Calculated properties

As measured, CsIO3 (R3m) has a band gap of 4.2 eV (powder). When CsIO3 (cesium iodate) (space group R3m, no. 160) (structure relaxed at the r²SCAN level) is calculated with DD-r2SCANH with spin-orbit coupling, the computed least direct gap is 5.52 eV.

When Ba3InS4Cl (space group I4/mcm, no. 140) (r2SCAN+rVV10 optimized structure) is calculated with r2SCANh, the computed least direct gap is 4.03 eV.

Experiment gives CrSi2 (P6222) a smallest direct gap of 0.67 eV (optical absorption). When C40 chromium disilicide is calculated with SCAN, the computed least direct gap is 0.84 eV.

When LiCdP (F-43m) is measured, the band gap is 1.3 eV (half-Heusler). We ran PBE0 on Nowotny–Juza LiCdP (structure relaxed at the r²SCAN level) and found that its computed least direct gap is 2.00 eV.

When Sm2Ti2O5S2 (I4/mmm) is measured, the band gap is 2.0 eV. When Sm2Ti2O5S2 (space group I4/mmm) (on the r2SCAN structure) is calculated with an optimally tuned hybrid (remark: 4f levels left out), the computed least direct gap is 2.49 eV.

Experiment gives PbTe (Fm-3m) a smallest direct gap of 0.32 eV (rocksalt, 300 K). We ran B3LYP on rock-salt PbTe (space group Fm-3m) (on the r2SCAN+rVV10 structure) and found that its computed least direct gap is 1.60 eV.

As measured, Ti3O5(OH)2 (layered trititanate, C2/m) has a band gap of 3.65 eV (nanostructure, UV-vis diffuse reflectance). When Ti3O5(OH)2 (space group C2/m) is calculated with PBE0, the computed least direct gap is 5.73 eV.

In experiments on Na2Ti6O13 (C2/m), the band gap is 3.5 eV (powder). We ran GGA-PBE on Na2Ti6O13 (sodium hexatitanate) (space group C2/m, no. 12) and found that its computed least direct gap is 3.02 eV.

Experimentally, RbSc(SeO3)2 (P63mc) has an optical gap of 4.9 eV (298 K, UV-vis diffuse reflectance). When RbSc(SeO3)2 (space group P6_3mc, no. 186) is calculated with HSE06+D3, the computed least direct gap is 5.94 eV.

We ran HSEsol on cubic potassium niobate and found that its computed least direct gap is 3.56 eV.

We ran r2SCAN0 on cesium silver indium chloride double perovskite (r2SCAN+rVV10 optimized structure) and found that its computed least direct gap is 3.48 eV.

We ran r2SCAN+D3 on Hg7InS6Cl5 (space group P-1) and found that its computed least direct gap is 1.92 eV.

When ZnO (P63mc) is measured, the band gap is 3.2 eV (300 K). We ran LAK on wurtzite ZnO (space group P63mc) (on the r2SCAN structure) and found that its computed least direct gap is 1.46 eV.

When BaSnO3 (Pm-3m) is measured, the smallest direct gap is 3.1 eV (cubic perovskite, single crystal, optical transmission). We ran HSE on cubic barium stannate (structure relaxed at the r²SCAN level) and found that its computed least direct gap is 2.95 eV.

When TlBiTe2 (thallium bismuth telluride) (space group R-3m, no. 166) is calculated with revTPSS, the computed least direct gap is 0.44 eV.

Measurements on CsCuZrS3 (Cmcm) find a band gap of 1.42 eV (diffuse reflectance). We ran CAM-B3LYP on CsCuZrS3 (space group Cmcm, no. 63) (structure relaxed at the r²SCAN level) and found that its computed least direct gap is 4.19 eV.

When otavite (cadmium carbonate) (space group R-3c, no. 167) is calculated with r2SCANh, the computed least direct gap is 5.38 eV.

When IrSb3 (space group Im-3) (on the r2SCAN structure) is calculated with r2SCAN0, the computed least direct gap is 1.38 eV.

We ran r2SCAN+D3 on Ba2In2Se5 (space group Pbca) and found that its computed least direct gap is 1.95 eV.

We ran HSE on Ba2B6O9(OH)4 (space group P2_1, no. 4) and found that its computed least direct gap is 7.15 eV.

In experiments on TiS3 (P21/m), the band gap is 1.07 eV (optical absorption). When TiS3 (titanium trisulfide) (space group P2_1/m, no. 11) is calculated with B3LYP (remark: it relaxed far from the starting structure), the computed least direct gap is 1.56 eV.

As measured, GaF3 (R-3c) has a band gap of 9.8 eV. We ran HSEsol on rhombohedral gallium fluoride and found that its computed least direct gap is 7.76 eV.

When Ba3P3O10Cl (space group Pca21) (on the r2SCAN structure) is calculated with G0W0 from r2SCAN, plus r2SCAN's shift by spin-orbit coupling, the computed least direct gap is 8.42 eV.

In the lab, BaZrS3 (Pnma) shows a band gap of 1.83 eV (distorted perovskite, powder, diffuse reflectance and transmittance). We ran B3LYP on perovskite barium zirconium sulfide and found that its computed least direct gap is 2.28 eV.